* Ni5CuP (P4/mmm): DFT (PBEsol) V/N 11.0 Å^3/atom
* BaSrAgP (F-43m): PET-MAD-S 1.6 (machine-learned potential) V/N 29.2 Å^3/atom
* NbAl6 (C2/m), +0.8% uniaxial strain along [001]: r2SCAN meta-GGA V/N 16.4 Å^3/atom
* K2SnHfSe4 (Imma): PET-OMat-S (machine-learned potential) V/N 28.6 Å^3/atom
* Nb4ZnC2As (P-6m2), -1.5% biaxial strain in the (0001) plane: r2SCAN meta-GGA V/N 14.2 Å^3/atom
* rock-salt aluminium nitride: MEAM (force field) V/N 8.6 Å^3/atom; vs measured: AlN (P63mc): volume 10.43 Å³/atom (diffraction)
* hexagonal close-packed elemental ruthenium: DFT-LDA V/N 13.0 Å^3/atom; vs measured: volume 13.55 Å³/atom (diffraction)
* Sc4AgNi2Zn (R-3m): HSE06 hybrid DFT V/N 17.6 Å^3/atom
* SrCaFeH6 (F-43m): DFT (PBEsol) V/N 10.2 Å^3/atom
* Cu2SnTe3 (Imm2): PET-OMat-S (machine-learned potential) V/N 29.4 Å^3/atom
* VGe2 (vanadium digermanide) (P6222), +1.2% biaxial strain in the (11-20) plane: DFT (PBEsol) V/N 14.5 Å^3/atom
* Ag6HgGa (P4/mmm): HISS V/N 17.9 Å^3/atom
* Ta7Ag6 (R-3m): N12 V/N 17.3 Å^3/atom
* Sc2Ge2O5 (P-3m1): r2SCAN+rVV10 V/N 12.9 Å^3/atom
* SrRuO3 (monostrontium ruthenate) (Imma): DFT (PBEsol) V/N 11.9 Å^3/atom; vs measured: SrRuO3 (Pnma): volume 12.08 Å³/atom (diffraction)
* Al2GaSb2As (I4mm): DFT (PBEsol) V/N 21.6 Å^3/atom
* cubic caesium manganese chloride, +3% biaxial strain in the (001) plane: DFT-LDA V/N 24.5 Å^3/atom; vs measured: unstrained CsMnCl3 (R3m): volume 28.11 Å³/atom (diffraction)
* AgInTe2 (silver indium ditelluride) (P3m1): DFT (PBEsol) V/N 33.2 Å^3/atom; vs measured: AgInTe2 (I-42d): volume 33.02 Å³/atom (diffraction)
* HfCoSn (P-62m): r2SCAN meta-GGA V/N 17.0 Å^3/atom
* FePtPdNi (Pmm2), -1.2% biaxial strain in the (100) plane: MACE-MPA-0 (machine-learned potential) V/N 13.6 Å^3/atom
* HfCoIn5 (P4/mmm): r2SCAN meta-GGA V/N 20.7 Å^3/atom
* TiCo4Pt (F-43m), -0.5% biaxial strain in the (111) plane: SevenNet-l3i5 (machine-learned potential) V/N 12.3 Å^3/atom
* Ni2Al3 (I4/mmm): r2SCAN meta-GGA V/N 12.4 Å^3/atom
* TiNb2Ge2 (P4/mbm): DFT (PBEsol) V/N 16.1 Å^3/atom